Calculated properties

Task: estimate the PBEsol result for Mg₂Cd (Fm3̄m).
Answer: cell volume per atom 25 Å3/atom

Task: estimate the EAM (force field) result for Zr₂Ag (I4/mmm) (+1.5% biaxial strain in the (001) plane) (remark: doubtful: it relaxed to a cell whose proportions differ from the given one's by over 8%).
Answer: cell volume per atom 21 Å3/atom
Measurements on unstrained Zr2Ag (I4/mmm) find a volume of 21.08 Å³/atom (diffraction).

Q: What does PBEsol give for c-BAs (-1.2% biaxial strain in the (001) plane)?
A: The cell volume per atom is 13 Å3/atom.
As measured, unstrained BAs (F-43m) has a volume of 13.63 Å³/atom (diffraction).

Task: estimate the AM05 result for Ruddlesden-Popper Ba₂ZrO₄.
Answer: cell volume per atom 17 Å3/atom
Measurements on it find a volume of 17.16 Å³/atom (diffraction).

Q: What does r²SCAN give for Zr₂CN (R3m)?
A: The cell volume per atom is 16 Å3/atom.

Q: What does PBEsol give for Mo₃NbN₄ (P4/mmm)?
A: The cell volume per atom is 10 Å3/atom.

Q: What does rigid-ion Morse (force field) give for cassiterite (SnO₂) (-1% uniaxial strain along [001])?
A: The cell volume per atom is 12 Å3/atom.
In the lab, unstrained SnO2 (P42/mnm) shows a volume of 11.97 Å³/atom (diffraction).

Q: What does vdW-DF-cx give for A7 Sb (+1% biaxial strain in the (0001) plane)?
A: The cell volume per atom is 31 Å3/atom.
In the lab, unstrained Sb (R-3m) shows a volume of 30.21 Å³/atom (299 K, diffraction).

Q: What does WC give for TlCl (Fm3̄m)?
A: The cell volume per atom is 32 Å3/atom.
In experiments on TlCl (Pm-3m), the volume is 29.68 Å³/atom (diffraction).

Task: estimate the PET-MAD-S 1.6 (machine-learned potential) result for BeTe (F-43m) (+2.4% biaxial strain in the (110) plane).
Answer: cell volume per atom 24 Å3/atom

Q: What does GFN1-xTB (tight binding) give for zinc-blende AlP (F4̄3m) (-2% uniaxial strain along [001])?
A: The cell volume per atom is 21 Å3/atom.

Q: What does PBE+D3(BJ) give for GeSiC₂ (P6̄m2)?
A: The cell volume per atom is 14 Å3/atom.

Task: estimate the r²SCAN result for W2MoN3 (P-6m2).
Answer: cell volume per atom 10 Å3/atom

Task: estimate the SevenNet-l3i5 (machine-learned potential) result for Sr₂PdS₃ (Immm).
Answer: cell volume per atom 25 Å3/atom

Task: estimate the PBE result for AlWMoNi (F-43m).
Answer: cell volume per atom 14 Å3/atom

Task: estimate the LDA result for SnF₄ (I4/mmm).
Answer: cell volume per atom 12 Å3/atom
Experiment gives it a volume of 13.01 Å³/atom (diffraction).